Computed values

compound & space group & system & theory & remark & theoretical band gap [eV] & lab value \\
\hline
Mn7GeN2 & Fm-3m & - & r2SCAN+rVV10 & - & 0.00 & - \\
LiCd2InS4 & Cm & - & DFT-HSE06 & - & 2.36 & - \\
monoclinic BiS2 & C2/m, #12 & - & DFT-HSE06 & - & 1.71 & optical gap 1.1 eV (at an unstated temperature, by UV-Vis-NIR spectroscopy) \\
Ga4SnSb2S & I-42m & - & DFT-HSE06 & - & 0.74 & - \\
hexagonal Pr2Co2I & P63/mmc, #194 & - & DFT-r2SCAN & 4f levels left out & 0.00 & - \\
Ba3Pt2O7 & Cc & - & DFT-HSE06 & - & 0.56 & - \\
monoclinic LaGeS3 & P21/c, #14 & - & DFT-HSE06 & - & 2.84 & - \\
monoclinic LiGaCl4 & P21/c, #14 & - & DD-r2SCANH with spin-orbit coupling & - & 8.15 & - \\
orthorhombic Ag3PS4 & Pmn21, #31 & - & DFT-HSE06 & - & 2.33 & band gap 2.43 eV (powder, diffuse reflectance) \\
stannite-type Cu2ZnGeSe4 & - & - & DFT-HSE06 & - & 0.88 & Cu2ZnGeSe4 (phase not stated): band gap 1.6 eV (direct) \\
spinel-type HgAl2Se4 & - & - & DFT-HSE06 & - & 1.37 & - \\
monoclinic DySCl & P21/c, #14 & - & DFT-HSE06 & 4f levels left out & 3.66 & - \\
monoclinic Ca2TaN3 & C2/c, #15 & - & DFT-HSE06 & - & 3.61 & - \\
orthorhombic Cu2CdSiSe3S & Pmn21, #31 & - & DFT-HSE06 & - & 1.88 & - \\
orthorhombic Cu3InBi2 & Cmcm, #63 & - & r2SCAN+rVV10 & - & 0.00 & - \\
BaMg3GeN4 & Cm & - & DFT-HSE06 & - & 2.78 & - \\
triclinic PdV2O6 & P-1, #2 & - & DFT-HSE06 & - & 2.12 & - \\
La2SnO2S3 & Pnma & - & DFT-HSE06 & - & 2.81 & - \\
PbIBr & Pnma & - & DFT-HSE06 & - & 3.26 & - \\
triclinic Ir7WN16 & P1, #1 & - & DFT-r2SCAN & - & 0.00 & - \\
cubic SrLa2O4 & Fd-3m, #227 & - & r2SCAN+rVV10 & - & 4.19 & - \\
olivine-type CaYGaO4 & - & - & DFT-HSE06 & - & 5.37 & - \\
triclinic Li6Nb2O7 & P-1, #2 & - & DFT-HSE06 & - & 1.32 & - \\
NiSi64 & R-3m & - & DD-r2SCANH & - & 0.87 & - \\
tetragonal Ga2GeTe & I-42d, #122 & - & DFT-HSE06 & - & 1.13 & - \\
In3AlAs4 & P-43m & - & r2SCAN+rVV10 & - & 0.75 & - \\
trigonal Hf16F & P-3m1, #164 & without spin polarization & DFT-r2SCAN & - & 0.00 & - \\
BiGeTe3 & P-31m & - & DFT-HSE06 & - & 0.83 & - \\
tetragonal CoHf7Zr8O32 & I-42m, #121 & - & DFT-r2SCAN & - & 0.87 & - \\
Zr36RhGe17N18 & P-6m2 & - & DFT-r2SCAN & - & 0.00 & - \\
hexagonal Zr2Si & P-62m, #189 & - & DFT-HSE06 & - & 0.00 & Zr2Si (tetragonal, I4/mcm): band gap 0 eV (metallic, no gap) \\
tetragonal RbCdBi & P4/nmm, #129 & - & r2SCAN+rVV10 & - & 0.00 & - \\